| formula | symmetry | system | measured | theory | result |
|---|---|---|---|---|---|
| La3NbO7 | Pnma | - | La3NbO7 (phase not stated): band gap = 3.9 eV (powder) | HSE06 | calculated bandgap energy 4.5 eV |
| SnTa2O6 | C2/c | - | SnTa2O6 (Cc): volume = 12.85 Å³/atom (diffraction) | r2SCANh | cell volume per atom 13 Å³ per atom |
| C2TiW | P4/mmm | - | - | r2SCAN | net magnetization 0.0 μB per atom |
| (130) BaN6Zr4 surface | Cmcm | - | - | r2SCAN | E_vac − E_VBM 3.3 eV |
| Ca36FN11Te18 | C2 | - | - | HSEsol | calculated E_g^SOC 0.85 eV; density ρ 4.04 g cm⁻³; formation energy ΔE_cp relative to the most competing phases 21 meV per atom |
| C4VW3 | P6_3/mmc | - | - | PBEsol | cell volume per atom 10 Å³ per atom |
| ScZrRuCu | P4/nmm | compare: mixture | - | LDA against the same mixture relaxed again | LDA energy relative to the mixture of competing phases 46 meV per atom |
| (120) CMoN2Nb2 surface | Amm2 | - | - | r2SCAN | E_vac − E_F 4.1 eV |